Computed values

crystal & symmetry & system & functional & remark & result & expt. \\
\hline
Zn3In3Si2TaO14 & P321 & - & PBEsol & - & m_e* 0.31 m₀ & - \\
CuFeO2 & C2/m & - & r²SCAN+rVV10 & - & highest spin moment of any atom 4.019 μ_B & ordered moment 4.17 μB (for Fe, 4 K, neutron powder diffraction) \\
Mn2STe & I-42d & - & r²SCAN & not the ground state & elastic constant C44 21.85 GPa; highest spin moment of any atom 4.485 μ_B; VRH Poisson's ratio 0.372; v_L (polycrystal) 4.193 km/s; transverse elastic wave velocity in the polycrystal 1.896 km/s; Debye characteristic temperature from elastic data 212.2 K & - \\
NbSn₃S₂Se₆ & P2/m, #10 & under uniaxial strain of -1% in the [001] direction & r²SCAN+rVV10 & - & lattice parameter along the a axis 6.132 Å; b lattice parameter 3.705 Å; c-axis length 13.14 Å; ρ 5.489 g cm⁻³; mean nearest-neighbour (NN) spacing 2.605 Å; minimum distance from S to its nearest neighbors 2.575 Å & - \\
Mn₃IrRhSe₈ & Cm, #8 & - & LDA & not the ground state & density of states within about 0.4 eV of the Fermi energy 0.609 states/eV per atom; spin polarisation of the electronic states near the Fermi level -23.46 %; highest spin moment of any atom 3.962 μ_B & - \\
Sc₂CrNi₉ & P4/mmm, #123 & under uniaxial strain of +0.5% in the [001] direction & PBEsol & - & volume 11.6 Å^3/atom & - \\
InB₄N₅ & Imm2, #44 & - & GFN1-xTB (tight binding) & doubtful: it relaxed to a cell whose proportions differ from the given one's by over 8% & volume 7.8 Å^3/atom & - \\
monoclinic benzene (C₆H₆) & P2₁/c, #14 & - & MVS & doubtful & directionally averaged hole effective mass (harmonic mean) 4.376 m₀ & - \\